Simulation summary

CsCuF6 (R-3) / LMBJ (remark: doubtful) / average electron effective mass: 8.96 m0
Ga2TeSe2 (P1), +2.4% (001) biaxial strain, out-of-plane dimension fixed / PBEsol / calculated Eg: 1.02 eV
beta-ditantalum nitride, ε_[1-100] = -2.4%, uniaxial / HSE06 / volume: 13.1 A^3/atom
PdSnBi (R-3m) / r²SCAN+D3(BJ) / volume: 24.2 A^3/atom
TaTi5Co2 (P-4m2) / PET-OMat-S (machine-learned potential) / E_f: -0.15 eV per atom
Ag3TlZrS4 (P-43m) / BEEF-vdW / average electron effective mass: 0.52 m0
YTaO4 (yttrium tantalate) (Cmc21), ε_[001] = +3%, uniaxial / r2SCAN (remark: doubtful) / hole effective mass (harmonic mean over directions): 2.922 m0
Li2MgCdSb2 (P-4m2), fixed Li2MgCdBi2 cell / HSE06 / calculated Eg: 1.30 eV
Sc6RuSe2 (P-62m), fixed Sc6RuTe2 cell / OFR2 / calculated Eg: 0.00 eV
ZrTl6 (Fm-3m) / LDA / incompressibility: 59 GPa
chalcopyrite AgAlSe2 (I-42d) / HSE06 / calculated lowest direct band-gap energy E_dir: 2.324 eV / hole effective mass (harmonic mean over directions): 0.512 m0; vs observed: band gap 2.55 eV
Bi2RuAlO6 (R-3), (0001)-plane biaxial strain: +1% / r2SCAN / total magnetic moment per atom: 0.10 μB per atom
In3Ga2As3Sb2 (Imm2) / PBEsol / E_f: -0.13 eV per atom
RuYF6 (R-3m) / PBEsol (remark: doubtful: the cell is unstable against strain in DFT) / elastic constant C11: -60.82 GPa / elastic constant C12: 317.8 GPa / elastic constant C13: 94.43 GPa / elastic constant C33: 254.2 GPa / elastic constant C44: -239.7 GPa
Cs2KVI6 (Fm-3m) / AM05 / total magnetic moment per atom: 0.20 μB per atom
Pd2Cd (P63/mmc) / r²SCAN-L / E_f: -0.30 eV per atom
zinc blende SiGe / PET-OMat-S (machine-learned potential) / shear modulus (VRH average): 53.24 GPa / VRH-averaged elastic modulus E: 128.3 GPa / elastic constant C11: 125.0 GPa / elastic constant C12: 46.09 GPa / elastic constant C44: 65.08 GPa / νH: 0.205
Cs4CdIn2Cl12 (R-3m), fixed Cs4CdBi2Cl12 cell / r2SCAN / calculated Eg: 2.32 eV
Ca2Se3 (P-1) / r²SCANh / calculated Eg: 1.71 eV
CoAu3 (Pm-3m) / r²SCAN+rVV10 (remark: not the ground state; doubtful) / spin polarization P close to the Fermi level: -19.85 %
InSbS3 (Cmc21) / rev-vdW-DF2 / calculated lowest direct band-gap energy E_dir: 1.139 eV
MgSc4InC2 (P-6m2) / PET-OMat-S (machine-learned potential) / lowest optical phonon frequency at Γ (imaginary shown as negative): 44.94 cm⁻¹
H4NiO2F2 (C2/m) / LAK / optical absorption threshold at 10 per micron: 6.812 eV / reflectivity at 589 nm: 4.602 % / refractive index at a wavelength of 589 nm: 1.546 / optical constant k at λ = 589 nm: 0.000 / refractive index at a wavelength of 193 nm: 1.765 / optical constant k at λ = 193 nm: 0.051
RbScSSe (R3m) / SevenNet-l3i5 (machine-learned potential) / E_f: -1.66 eV per atom